First-principles data

Cs2SrV4O12 (#123), -1.5% uniaxial strain along [001]
functional: DFT-PBEsol
cell volume per atom: 18.2 Å³/atom
experiment: unstrained Cs2SrV4O12 (P4/mmm): volume = 18.40 Å³/atom (diffraction)

La3Pb (#221)
functional: PBE+D3(BJ)
cell volume per atom: 31.3 Å³/atom